[DFT-LDA] LiZnN (space group F-43m), +1% [111] uniaxial strain: computed minimum vertical band gap = 0.727 eV; vs experiment: unstrained LiZnN (F-43m): band gap 1.91 eV (at an unstated temperature)
[PET-OMat-S (machine-learned potential)] Cd3HgTe4 (space group R3m), ε = +2.25% along [1-100], all other strain components zero: energy relative to the unstrained structure = 3.136 meV atom⁻¹, uniaxial stress (tension positive) = 1.218 GPa
[DFT-LDA] Pb2CGe (space group P63mc) (remark: without LO-TO splitting): top zone-centre optical mode = 488 1/cm
[SCAN+rVV10] In2Ga2NSb3 (space group P3m1): DOS within ~0.2 eV of E_F = 0.158 states/eV per atom
[DFT (PBEsol)] ZrV2Ru3 (space group P4/mmm) (remark: without LO-TO splitting): top zone-centre optical mode = 298 1/cm
[rVV10] PbAs2S4 (space group R-3m): effective mass of electrons = 0.21 m₀
[PBEsol+SOC] hcp Rh (space group P63/mmc), at 8 GPa: computed band-gap energy = 0.00 eV; vs experiment: Rh (phase not stated) at ambient pressure: band gap 0 eV (a metal, no gap)
[r2SCAN meta-GGA] Sr2Ag3In (space group Cm), at 1 GPa: longest Ag bond length in the first coordination shell = 3.586 Å, volume change = -2.204 %
[HSE06 hybrid DFT] NaHSe (space group Amm2): effective mass of electrons = 0.29 m₀
[PET-OMat-S (machine-learned potential)] FePdPt2 (space group P4/mmm), +1.5% [110] uniaxial strain: volume = 14.9 Å3/atom
[DFT-LDA] Cd2SnSiN4 (space group I-4): bulk elastic modulus = 165 GPa
[HSE06 hybrid DFT] BaTl2Te4 (space group P4/nbm): computed minimum vertical band gap = 0.340 eV
[DFT (PBEsol)] Y3TaO7 (space group Cmcm) (remark: without LO-TO splitting): top zone-centre optical mode = 873 1/cm
[AM05] Nb3Cu (space group Pm-3n): DOS within ~0.2 eV of E_F = 1.329 states/eV per atom
[DFT (PBEsol)] LaCu2Ga3 (space group P6/mmm), (10-10)-plane biaxial strain: +1.6%, cell clamped out of plane: lowest optical phonon frequency at Γ (imaginary shown as negative) = 75.25 1/cm
[HSE06 hybrid DFT] MgCd2Ir2Ag (space group I4mm): computed band-gap energy = 0.00 eV
[r2SCAN meta-GGA] GaAlP2 (space group P3m1), +2.4% [1-100]/[0001] shear strain: lowest optical phonon frequency at Γ (imaginary shown as negative) = 97.58 1/cm, orientation-averaged phonon thermal conductivity at 300 K = 56.24 W/m-K, κ_ph(300 K) perpendicular to the c axis = 60.92 W/m-K, lattice contribution to the c-axis thermal conductivity at 300 K = 46.90 W/m-K, Tr(κ_L)/3 at 300 K with zero isotopic mass variance = 57.58 W/m-K
[DFT (PBEsol)] chalcopyrite AgAlSe2 (space group I-42d), at 0.5 GPa: lowest optical phonon frequency at Γ (imaginary shown as negative) = 22.73 1/cm
[r2SCAN meta-GGA] BaK2HfSe3S (space group P1) (remark: without LO-TO splitting): top zone-centre optical mode = 362 1/cm
[r2SCAN meta-GGA] Al2PAs (space group Pmc21), under an applied pressure of 2 GPa (remark: without LO-TO splitting): top zone-centre optical mode = 440 1/cm
[vdW-DF2] GaAlB2P4 (space group Amm2): volume = 16.7 Å3/atom
[r2SCAN meta-GGA] Ru2O3 (space group Immm): computed band-gap energy = 0.00 eV
[MACE-MPA-0+D3(BJ) (machine-learned potential)] CsCuSe (space group Cmcm), +2.4% [100] uniaxial strain: lowest optical phonon frequency at Γ (imaginary shown as negative) = 17.61 1/cm
[vdW-DF] Sn2OF2 (space group C2/m): volume = 21.1 Å3/atom; vs experiment: volume 18.87 Å³/atom (diffraction)
[DFT (PBEsol)] V4TiC4 (space group I4/m) (remark: without LO-TO splitting): top zone-centre optical mode = 757 1/cm
[r2SCAN meta-GGA] Cd4Cu4As3P (space group I4mm): lowest optical phonon frequency at Γ (imaginary shown as negative) = 38.44 1/cm
[DFT (PBEsol)] LiPtGa (space group P63/mmc): DOS within ~0.2 eV of E_F = 0.314 states/eV per atom
[DFT (PBEsol)] Sr2HfSe4 (space group I4/mmm): c44 = 14.96 GPa, Poisson's ratio (Voigt–Reuss–Hill average) = 0.317, polycrystalline longitudinal elastic wave velocity v_l = 3.931 km/s, polycrystalline transverse sound velocity = 2.034 km/s, Debye temperature (elastic) = 221.6 K
[HSE06 hybrid DFT] HfZr2Pt3Ga3 (space group Amm2): volume = 17.5 Å3/atom
[r²SCAN+rVV10] TaWS3Te (space group P3m1): volume = 20.4 Å3/atom
[SevenNet-0 (machine-learned potential)] SrZnIn2Sn (space group I4mm) (remark: without LO-TO splitting): top zone-centre optical mode = 157 1/cm
[SOGGA] La2Au4ZnGaIn2 (space group C222): formation energy from the elements = -0.57 eV per atom